Calculated properties

Calculations on CaMg2Bi2 (P-3m1) with PET-OMat-S (machine-learned potential) yield a volume per atom of 30.9 Å^3/atom. Experimentally, CaMg2Bi2 (P-3m1) has a volume of 29.57 Å³/atom (173 K, diffraction). With DFT (LDA), we obtain for SnGe (P63/mmc) (remark: doubtful: it relaxed to a cell whose proportions differ from the given one's by over 8%) a volume per atom of 22.8 Å^3/atom. With DFT-HSE06, we obtain for Y2Zr2O5Se2 (I4/mmm) (at 4 GPa) a calculated Eg^dir of 2.538 eV. Calculations on GeSi2O6 (C222) with PBE+D3(BJ) (remark: doubtful) yield a harmonic average of the effective mass of holes over crystal directions of 3.059 m_e. Calculations on FePtPdNi (Pmmm) with PET-OMat-S (machine-learned potential) yield a G_VRH of 84.17 GPa and an isotropic Young's modulus in the Voigt–Reuss–Hill (VRH) scheme of 210.7 GPa. Calculations on an ultrathin sheet of CrCl3 with LDA+U yield a harmonic average of the effective mass of holes over crystal directions of 2.487 m_e and a maximum atom-resolved spin moment of 2.909 Bohr magnetons. Calculations on TaNb2C3 (Immm) (+3% shear, axes [010] and [100]) with PET-OMat-S (machine-learned potential) yield a strain energy per atom of 4.183 meV atom⁻¹ and a shearing stress of 3.998 GPa. With MACE-MPA-0 (machine-learned potential), we obtain for SnVSe4 (Pc) (remark: without LO-TO splitting) an ω_max(Γ) of 203 cm-1. Calculations on Ir5Sn7 (I4mm) with DFT-r2SCAN yield a volume per atom of 19.9 Å^3/atom. With HSE06@PBE, we obtain for K2TeO3 (P-3) (-4.5% biaxial strain in the (0001) plane, other dimensions held) a calculated Eg of 4.67 eV. Calculations on Pb3ZrTi2O9 (Pm) (uniaxial strain ∥ [001]: +1.6%) with DFT-PBEsol yield a strain energy per atom of 1.393 meV atom⁻¹ and a σ (uniaxial, tension positive) of 2.042 GPa. With LAK, we obtain for Ta2S5 (Pbam) (under 3 GPa pressure) (remark: doubtful: it includes the strain energy of another functional's geometry) an enthalpy difference with respect to the Cmmm structure of -168.9 meV atom⁻¹.